Simulation summary

formula; space group; system; theory; remark; result; experiment
MgS; R3m; -; r²SCAN; without LO-TO splitting; maximum zone-center phonon frequency (no LO-TO splitting) 378 cm⁻¹; MgS (Fm-3m): highest zone-centre phonon 240 cm⁻¹ (infrared spectroscopy)
CaMg7O8; P3m1; -; r2SCAN0+SOC; -; average volume per atom 12.2 Å^3/atom; -
TaFe4Pd; F-43m; -; PBEsol; -; "density of states N(E) averaged over approximately EF ± 0.2 eV 1.028 states/eV per atom; electron spin polarization in an energy window around EF -24.81 %; GH 119.8 GPa; isotropic Young's modulus in the Voigt–Reuss–Hill (VRH) scheme 306.1 GPa; elastic stiffness constant C11 361.3 GPa; elastic stiffness constant C12 164.3 GPa"; -
Ba6Cu2AuBi3; Immm; -; HSE06; -; softest optical mode frequency at q = 0 (negative if unstable) 30.97 cm⁻¹; -
Hf3NbGa2N2; P3m1; -; PBEsol; -; "elastic stiffness constant C33 270.4 GPa; elastic stiffness constant C44 125.6 GPa; Poisson's ratio (Voigt–Reuss–Hill average) 0.257; isotropic aggregate VP 5.273 km s⁻¹; transverse wave speed cT in a polycrystalline solid 3.017 km s⁻¹; elastic-constant Debye temperature TD 406.4 K"; -
Ni2CuIn; P4/mmm; -; HSE06; -; calculated VBM–CBM gap 0.00 eV; -
CuPdP; F-43m; -; HSE06; -; calculated VBM–CBM gap 0.00 eV; -
RbPtO6Cl; P312; uniaxial [0001] strain of +0.5%; PBEsol; -; "E_strain 0.070 meV/atom; stress along the uniaxial loading direction (positive for tension) 0.315 GPa"; -
Pb2Si; I-4m2; -; HSE06; -; calculated VBM–CBM gap 0.00 eV; -
Mg3TiRh4; R-3m; -; PBEsol; -; "softest optical mode frequency at q = 0 (negative if unstable) 116.7 cm⁻¹; e-ph resistivity at 300 K (I ∥ ab) 6.599 μΩ·cm; phonon contribution to the c-axis resistivity at 300 K 7.646 μΩ·cm; λep 0.157; electronic MFP λe (T = 300 K) 17.12 nm"; -
LaHS2; P2_1/m; -; HSE06; -; "shortest H–neighbor distance in the first coordination shell 1.341 Å; largest H–ligand distance in the first coordination shell 1.341 Å"; -
FrBaF3; R3c; -; HSE06; -; maximum zone-centre phonon frequency ω_max of the modelled cell 373.7 cm⁻¹; -
Ge2Sn2Si3C; Amm2; -; PBEsol; -; bulk modulus B 77 GPa; -
TlGe2Sb; I-42d; -; HISS; -; average volume per atom 29.2 Å^3/atom; -
Sr3Al2O6; I4/mmm; -; PET-MAD-S 1.6+D3(BJ) (machine-learned potential); -; "softest optical mode frequency at q = 0 (negative if unstable) 103.2 cm⁻¹; directionally averaged lattice thermal conductivity κL at 300 K 9.271 W/(m K); lattice thermal conductivity perpendicular to the c axis at 300 K 10.71 W/(m K); lattice contribution to the c-axis thermal conductivity at 300 K 6.385 W/(m K); κl,avg (300 K, no isotope scattering) 9.304 W/(m K)"; -
TiCr2; Fd-3m; +0.5% uniaxial strain along [111]; AM05; -; calculated VBM–CBM gap 0.00 eV; -
NaYO2; P6_3/mmc; -; WC; -; calculated min. direct gap 4.055 eV; -
CuHg2AlS4; I-4; -; HSE06; -; average electron effective mass 0.16 mₑ; -
Na2SrGeBr6; R3; -; PBEsol; -; "elastic stiffness constant C33 29.61 GPa; elastic stiffness constant C44 10.43 GPa; Poisson's ratio (Voigt–Reuss–Hill average) 0.343; isotropic aggregate VP 2.957 km s⁻¹; transverse wave speed cT in a polycrystalline solid 1.445 km s⁻¹; elastic-constant Debye temperature TD 153.9 K"; -
MgRuNi2C; P4/mmm; -; AM05; -; ΔEf -0.13 eV per atom; -
chalcopyrite CuTlTe2; -; -; HISS; -; average volume per atom 30.9 Å^3/atom; -
ordered Sr0.5Ca0.5Au; Fm-3m; -; HSE06; -; softest optical mode frequency at q = 0 (negative if unstable) 41.75 cm⁻¹; -
B19 MoRh; -; uniaxial [010] strain of +1.2%; PET-OMAD-S (machine-learned potential); -; softest optical mode frequency at q = 0 (negative if unstable) 91.86 cm⁻¹; -
Sc2YGaN4; C2/m; -; vdW-DF3-opt2; -; average electron effective mass 0.33 mₑ; -